Computed values

DFT-PBEsol gives the (010) surface of GaAlN2 (space group Cm) (4.7 Å film) a computed Eg^dir of 1.649 eV.

DFT-PBE predicts that a Ba atom occupying a Nd lattice site in rhombohedral LaNdH6 (space group R-3m, No. 166) (1 of 4 replaced) has an electronic DOS in a window of about ±0.4 eV centered on the Fermi energy of 0.229 states/eV per atom, a spin polarization around the Fermi energy of 81.02 %, a total magnetization of the cell of 9.068 Bohr magnetons and a largest on-site spin moment of 2.890 Bohr magnetons.

PET-OMat-S (machine-learned potential) gives trigonal ZrMoCN (space group P3m1, No. 156) a C44 of 110.2 GPa.

DFT-PBE gives Cl substituting for C in Nb2CN (space group P-6m2) (1 in 12) an electronic DOS in a window of about ±0.4 eV centered on the Fermi energy of 0.454 states/eV per atom.

DFT-PBEsol predicts that a trigonal Ga2AlP2As(11-20) slab (space group P3m1, No. 156) (3.9 Å thick layer) has an electron affinity χ of 3.81 eV.

GLLB-SC gives the (10-10) surface of wurtzite AlN (space group P63mc) (13.5 Å film) a computed VBM–CBM gap of 5.45 eV. In the lab, bulk AlN (2H, P63mc) shows a band gap of 6.2 eV (300 K).

WC predicts that a trigonal SnGe2(11-20) slab (space group P3m1, No. 156) (8.5 Å thick hydrogen-passivated film) has an IP of 4.40 eV.

r²SCAN+D3(BJ) predicts that a P atom occupying a S lattice site (site 1 of 5) in trigonal ordered MoS1.25Te0.75 (space group P3m1, No. 156) (1 of 20 replaced) has a ΔE_sub of 1.54 eV.

PET-OMat-S (machine-learned potential) gives a cubic tin(110) slab (space group Fm-3m, No. 225) (3.4 Å thick layer) a surface energy per unit area of 0.37 J/m2. In experiments on Sn (I41/amd), the mean surface energy is 0.69 J/m².

DFT-PBE gives Pd6SiGe2 (space group P3) an electronic DOS in a window of about ±0.4 eV centered on the Fermi energy of 0.233 states/eV per atom and a ΔE_mix vs. P31m Pd2Si and P31m Pd2Ge of 5.042 meV atom⁻¹.

DFT-PBEsol gives neutral Te on the Li site in cubic Li3BaGaTe4 (space group P-43m, No. 215) (36 atoms per supercell, pure elements as reference) an energy of formation of 2.44 eV.

PBE+D3(BJ) gives monoclinic ordered AlP0.875Sb0.125 (space group Cm, No. 8) (remark: doubtful) a me* of 0.40 m_0.

PBE+D3 gives neutral As on the P site in orthorhombic Mg3PAs (space group Pmm2, No. 25) (30 atoms per supercell, pure elements as reference) (remark: doubtful: it includes the strain energy of another functional's geometry) an energy of formation of 0.09 eV.

DFT-PBEsol gives a β-iron monoboride(001) slab (4.0 Å thick layer) an electronic DOS in a window of about ±0.2 eV centered on the Fermi energy of 0.401 states/eV per atom, a spin polarization around the Fermi energy of -33.81 % and a largest on-site spin moment of 2.297 Bohr magnetons.

DFT-PBE gives a B2 ruthenium aluminide(110) slab (space group Pm-3m, No. 221) (4.2 Å thick layer) a mean NN distance of 2.577 angstrom, a slab thickness d between the centres of the outermost atoms of 2.103 angstrom and a closest atom–atom distance of 2.577 angstrom.

DFT-PBE gives ZrSiN2O (space group Cc) a computed VBM–CBM gap of 3.35 eV.

PBE+D3(BJ) predicts that a Sb atom occupying a S lattice site (site 2 of 3) in monoclinic Cd5ZnS5Se (space group P2, No. 3) (1 of 10 replaced) (remark: doubtful: it includes the strain energy of another functional's geometry) has a ΔE_sub of 2.54 eV.

DFT (r2SCAN) predicts that a neutral As interstitial in InGaAs2 (space group P-4m2) (24-atom cell, from the pure elements) (remark: doubtful: it includes the strain energy of another functional's geometry) has an energy of formation of 3.17 eV.

LDA (VWN) predicts that a (001)-oriented film of scandium antimonide (t ≈ 12 Å, outermost Sc atoms replaced with Lu) has an electronic DOS in a window of about ±0.2 eV centered on the Fermi energy of 0.202 states/eV per atom.

hybrid DFT (HSE06) gives orthorhombic Y4Sc8In4CN15 (space group Fmm2, No. 42) (remark: doubtful) a largest on-site spin moment of 0.175 Bohr magnetons.

DFT (LDA) predicts that a sheet of FeBi2Se4 (space group R-3m) (2 layers) has an electron work function of 5.14 eV.

DFT-PBE predicts that a hexagonal palladium(II) selenide(11-20) slab (space group P63/mmc, No. 194) (7.6 Å thick layer) (remark: doubtful: it includes the strain energy of another functional's geometry) has a surface energy per unit area of 0.47 J/m2.

DFT (r2SCAN) predicts that a neutral vacant Na site in monoclinic sodium antimonite (space group C2/c, No. 15) (32 atoms per supercell, pure elements as reference) has an energy of formation of 3.49 eV.

HSE06@PBE gives a tetragonal yttrium oxyfluoride(100) slab (9.5 Å thick layer) a computed Eg^dir of 5.647 eV. Experiment gives bulk YOF (R-3m) a band gap of 7.2 eV (powder).

DFT (r2SCAN) gives Sn substituting for Ni in pyrite-type NiS2 (space group Pa-3) (25% Sn) an electronic DOS in a window of about ±0.4 eV centered on the Fermi energy of 0.711 states/eV per atom.

DFT-PBE gives orthorhombic ordered Ti0.5Hf0.5GeSi (space group F222, No. 22) a volume per atom of 16.2 Å^3/atom.

EAM (force field) gives orthorhombic PdAuPb8 (space group C222, No. 21) a volume per atom of 29.4 Å^3/atom.

MACE-MPA-0 (machine-learned potential) predicts that trigonal CsScW2O8 (space group P-3m1, No. 164) has a highest Γ-point phonon frequency of the simulation cell of 949.7 cm⁻¹.

HSE06@PBE gives rhombohedral indium monoselenide (space group R3m, No. 160) a computed Eg^dir of 0.898 eV. Experimentally, it has a smallest direct gap of 1.35 eV (rhombohedral).

non-SCC DFTB (tight binding) gives orthorhombic tridymite (silica) (space group C2221, No. 20) a volume per atom of 13.9 Å^3/atom. In experiments on SiO2 (C2221), the volume is 15.08 Å³/atom (diffraction).

DFT-PBEsol predicts that a neutral Zn vacancy (site 2 of 4) in MgZn2O3 (space group P3m1) (36-atom cell) (remark: doubtful: the moment doesn't fit the electron count, so bands are partly filled on this k-mesh) has a total magnetization of the cell of 1.752 Bohr magnetons and a largest on-site spin moment of 0.286 Bohr magnetons.

DFT-PBE gives trigonal ordered Ge0.75Si0.25 (space group P3m1, No. 156) a unit-cell parameter a of 4.008 angstrom and a length of lattice vector c of 19.81 angstrom.